DFT results

[DFT (PBE)] wurtzite cadmium telluride (P63mc): volume = 36.6 Å³ per atom [measured: CdTe (F-43m): volume = 34.01 Å³/atom (diffraction)]
[SevenNet-l3i5 (machine-learned potential)] rhombohedral BaSc2HfO6 (R32): volume = 13.5 Å³ per atom
[PET-OMAD-S (machine-learned potential)] SrCu2TiSe4 (Ama2): volume = 23.1 Å³ per atom
[DFT (PBE)] orthorhombic PdCuSn8 (C222), -1.2% uniaxial strain along [100]: volume = 24.7 Å³ per atom
[r2SCAN meta-GGA] rhombohedral InBSb2 (R3m), at 4.5 GPa: volume = 24.5 Å³ per atom
[rigid-ion Morse (force field)] rhombohedral Mg2TiGeO6 (R3), +1.2% biaxial strain in the (0001) plane: volume = 10.4 Å³ per atom
[DFT-LDA] trigonal InGaAlSb3 (P3m1): volume = 30.0 Å³ per atom
[DFT (PBEsol)] monoclinic PtFe (C2/m): volume = 13.4 Å³ per atom [measured: PtFe (P4/mmm): volume = 13.70 Å³/atom (diffraction)]
[PET-MAD-S 1.6 (machine-learned potential)] cubic ordered Al0.75Ga0.25Bi (P-43m): volume = 32.3 Å³ per atom
[CHGNet 0.3.0+D3(BJ) (machine-learned potential)] tetragonal CdSnMgO3 (P4mm), at 2 GPa: volume = 13.3 Å³ per atom
[Stillinger-Weber (force field)] trigonal ordered ZnSe0.5Te0.5 (P3m1), -1% biaxial strain in the (10-10) plane: volume = 25.3 Å³ per atom
[DFT (PBEsol)] tetragonal BaAl2ZrO6 (P4/mmm): volume = 10.4 Å³ per atom